First-principles data

CuF8Ir (#44) (-0.75% [100] uniaxial strain) was studied in DFT (PBEsol), where its maximum atom-resolved spin moment equals 1.228 μ_B, its total energy per atom referenced to zero strain equals 0.369 meV per atom and its applied uniaxial stress (σ > 0 for tension) equals -0.790 GPa.

AlN (#225) was studied in DFT (PBEsol), where its a equals 4.045 Å, its mass density equals 4.114 g cm⁻³, its mean nearest-neighbour distance equals 2.022 Å and its shortest Al–X distance (X any atom) equals 2.022 Å. As measured, AlN (Fm-3m) has a = 4.045 Å (powder). As measured, AlN (wurtzite, P63mc) has a density of 3.26 g/cm³ (300 K).

Within DFT (PBE), O6TiZr2 (#164) is found to have a hole effective mass (harmonic mean over directions) of 0.721 m_0.

BaCaZr2O6 (P4/mmm) (started as P4/mmm (form 2)) was studied in DFT (PBEsol), where its mass density equals 5.316 g cm⁻³, its mean nearest-neighbour distance equals 2.229 Å, its a equals 4.146 Å, its c-axis length equals 8.286 Å and its shortest Zr–X distance (X any atom) equals 2.028 Å.

Within PET-OMAD-S (machine-learned potential), BaGa2As2 (P21/c) (-4.5% biaxial strain in the (010) plane) is found to have a V/N of 23.8 Å³ per atom. In experiments on unstrained BaGa2As2 (P21/c), the volume is 25.62 Å³/atom (200 K, diffraction).

rocksalt AsY (#225) was studied in DFT (PBE), where its V/N equals 24.7 Å³ per atom. In the lab, it shows a volume of 24.21 Å³/atom (diffraction).

Within PBE0@PBE, alpha-SnSe (Pnma) (+1.5% uniaxial strain along [010]) is found to have a calculated band gap of 1.76 eV. Experimentally, unstrained SnSe (orthorhombic GeSe-type, Pnma) has a band gap of 0.92 eV.

Within PET-OMat-S (machine-learned potential), ordered SnSe0.25Te0.75 (#123) ((001) biaxial strain, ε = -3%) is found to have a lowest ω_opt(Γ) (< 0 if imaginary) of -35.53 cm^-1.

Within DFT (PBE), ScSbS3 (Immm) (at 4 GPa) is found to have a V/N of 20.5 Å³ per atom.

Within DFT (LDA), Ge4In2O11 (#2) is found to have an effective mass of electrons of 0.31 m_0.

orthorhombic tridymite (O2Si) (#20) (+3% [010] uniaxial strain) was studied in DFT (r2SCAN), where its hole effective mass (harmonic mean over directions) equals 4.288 m_0, its total energy per atom referenced to zero strain equals 2.972 meV per atom and its applied uniaxial stress (σ > 0 for tension) equals 2.240 GPa.

NaLiTa2O6 (R3) (-3% biaxial strain in the (10-10) plane) was studied in SevenNet-l3i5 (machine-learned potential), where its V/N equals 11.2 Å³ per atom.

Within MACE-MPA-0 (machine-learned potential), CrMoSi2 (#4) ((001) biaxial strain, ε = -0.8%) is found to have a total energy per atom referenced to zero strain of 1.999 meV per atom and a ⟨σ∥⟩ (tension positive) of -2.915 GPa.

ordered Ge0.25Si0.75 (#31) ((001) biaxial strain, ε = +1.5%) was studied in DFT (LDA), where its total energy per atom referenced to zero strain equals 4.552 meV per atom and its ⟨σ∥⟩ (tension positive) equals 2.357 GPa.

Within DFT (PBE), FeB-type HfSi (Pnma) (+1.5% biaxial strain in the (001) plane, other dimensions held) is found to have a calculated band gap of 0.00 eV.

ordered Si0.5Ge2.5C (#156) was studied in rev-vdW-DF2, where its V/N equals 16.6 Å³ per atom.

Within DFT (PBEsol), NaMn7O7F (P3m1) (+0.8% uniaxial strain along [0001]) (remark: not the ground state) is found to have a maximum atom-resolved spin moment of 4.457 μ_B.

Within SevenNet-0 (machine-learned potential), NbSbTe4 (#65) (remark: doubtful: it relaxed to a cell whose proportions differ from the given one's by over 8%) is found to have a V/N of 34.6 Å³ per atom.

AsIn3Sb2 (#119) was studied in DFT (PBEsol) (remark: without LO-TO splitting), where its top zone-centre optical mode equals 193 cm^-1.

GaIn3PSb2As (Pm) was studied in DFT (PBEsol), where its enthalpy of formation equals -0.13 eV/atom.

Within DFT (PBE), BaCo2LaO6 (#123) (ferromagnetic (001) planes stacked antiferromagnetically) is found to have a calculated band gap of 0.00 eV.

AlAsS2Se2 (P-4) (+1% uniaxial strain along [110]) was studied in PET-OMat-S+D3(BJ) (machine-learned potential), where its V/N equals 26.0 Å³ per atom.

Within DFT (PBEsol), LaNbO6SrZn (#216) is found to have a V/N of 12.7 Å³ per atom.

Within PET-OMAD-S (machine-learned potential), Hf4Mo2BN (P-3m1) (at 4 GPa) is found to have a V/N of 15.3 Å³ per atom.

wurtzite CSi (initially wurtzite) was studied in GFN1-xTB (tight binding), where its energy per atom referenced to the Cm structure equals -134.5 meV per atom.

wurtzite GaN (#186) was studied in PET-MAD-S 1.6+D3(BJ) (machine-learned potential), where its arithmetic mean of the Voigt and Reuss shear moduli equals 110.5 GPa, its Young's modulus E in the Hill approximation equals 278.4 GPa, its c11 equals 355.0 GPa, its c12 equals 130.8 GPa, its c13 equals 94.24 GPa and its c33 equals 388.1 GPa. In experiments on GaN (P63mc), the shear modulus is 123 GPa (isotropic average of measured elastic constants), the Young's modulus is 290 GPa, the C11 is 374 GPa (wurtzite), the C12 is 145 GPa (single crystal, 300 K), the C13 is 106 GPa (single crystal, 300 K) and the C33 is 390 GPa (wurtzite, 298 K).

C2Ge2NbSi3 (#156) was studied in DFT (PBE), where its enthalpy of formation equals 0.12 eV/atom.

Within MACE-MPA-0 (machine-learned potential), HfO9Pb3Ti2 (#123) is found to have an enthalpy of formation of -2.52 eV/atom.

CSi9 (#119) was studied in DFT (LDA) (remark: doubtful), where its density of states within about 0.2 eV of the Fermi energy equals 0.044 states/eV per atom.

Within DFT (r2SCAN), Co6Ge6Zr (#191) ((0001) biaxial strain, ε = -1.5%) is found to have a density of states within about 0.4 eV of the Fermi energy of 0.625 states/eV per atom.

orthorhombic Co2P ((100) biaxial strain, ε = +2.4%) was studied in DFT (PBEsol), where its total energy per atom referenced to zero strain equals 11.28 meV per atom and its ⟨σ∥⟩ (tension positive) equals 6.874 GPa.

rock-salt CsF (Fm-3m) was studied in rSCAN, where its calculated direct gap Eg,dir equals 6.188 eV.